First-principles data

r2SCAN meta-GGA predicts that monoclinic Al1 Te4 Y5 [C2/m] has a density of 5.57 g/cm³, an energy above competing phases of 23 meV/atom, a cohesive energy of 4.67 eV/atom and a states at Fermi level of 0.38 per eV per atom.
an estimate of Ce³⁺'s light (r²SCAN+U ΔSCF and a learned potential's force constants) predicts that orthorhombic Li2 O4 Si1 Sr1 [Ama2] has an estimated Stokes shift of Ce³⁺ of 0.26 eV and an estimated width of each of Ce³⁺'s two emission bands at 300 K of 209 meV.